Calculated properties

At the SevenNet-l3i5 (machine-learned potential) level, LaNbO₆Zr (P3̄1c, trigonal) shows a volume per atom of 14.8 Å³/atom. According to v2-sregTM, GaIr₃La₂Si₄ (P4̄m2, tetragonal) has a computed bandgap energy of 0.00 eV. According to r2SCAN+rVV10, Fe₂V₃ (C2/m, monoclinic) has a volume per atom of 11.7 Å³/atom. According to r2SCAN+D3(BJ)-ATM, C9H4Cl3IO (P-1) (at 6 GPa) has a volume per atom of 11.8 Å³/atom. In the lab, C9H4Cl3IO (P-1) at ambient pressure shows a volume of 15.76 Å³/atom (296 K, diffraction). According to r²SCAN, NiO₈V₃ (Cm, monoclinic) has a computed bandgap energy of 0.00 eV. At the MS-PBEl level, IrO₆PtSr₂ (P3̄m1, trigonal) shows a density of states within about 0.2 eV of the Fermi energy of 0.724 states/eV per atom. At the HSE06 level, AlCd₂CuTe₄ (I4̄2m, tetragonal) shows a computed bandgap energy of 1.83 eV. At the PBEsol level, Co2Pt3Ni3 (Pm) shows a density of states within about 0.2 eV of the Fermi energy of 1.091 states/eV per atom, a spin polarisation near the Fermi level of -60.45 % and a max. atomic spin moment ms of 1.900 μB. At the r²SCAN level, CdCu₇ (Fm3̄m, cubic) (+1.5% uniaxial strain along [001], other dimensions held) shows a ⟨dNN⟩ of 2.610 Å, a smallest first-neighbour distance of cadmium of 2.610 Å and a maximum distance from Cd to its first-shell neighbors of 2.630 Å. At the LDA level, CoNi7 (P-6m2) shows a minimum optical phonon frequency ω_min at the Γ point (imaginary modes negative) of 144.2 cm⁻¹. According to SCAN+rVV10, ordered Mg₀.₄Cd₀.₄Zn₀.₂S (R3m, rhombohedral) has a conduction-band effective mass of 0.28 m0. At the r²SCAN level, Y4Ag4Se3STe4 (Pm) (+1.8% shear strain between [001] and [010]) (remark: doubtful) shows a conduction-band effective mass of 0.57 m0. According to HISS, 1T-NbTe₂ has a density of states within about 0.2 eV of the Fermi energy of 0.477 states/eV per atom and an average vF of 6.001 10⁵ m/s. According to MACE-MPA-0 (machine-learned potential), Mo₂N (P3̄1m, trigonal) has a Hill-averaged shear modulus GH of 82.90 GPa, a Young's modulus E in the Hill approximation of 227.1 GPa, an elastic stiffness constant C11 of 384.3 GPa, an elastic stiffness constant C12 of 229.1 GPa, an elastic stiffness constant C13 of 247.2 GPa and an elastic stiffness constant C33 of 401.8 GPa. Measurements on Mo2N (fcc, Fm-3m) find a Young's modulus of 401 GPa (film, nanoindentation). According to HSE06+D3, MgIn2Se4 (I-4) has a computed bandgap energy of 2.36 eV. According to MACE-MPA-0 (machine-learned potential), CrIr₆Zr (P4/mmm, tetragonal) has a Hill-averaged shear modulus GH of 173.5 GPa, a Young's modulus E in the Hill approximation of 435.3 GPa, an elastic stiffness constant C11 of 530.3 GPa, an elastic stiffness constant C12 of 144.0 GPa, an elastic stiffness constant C13 of 210.6 GPa and an elastic stiffness constant C33 of 463.9 GPa.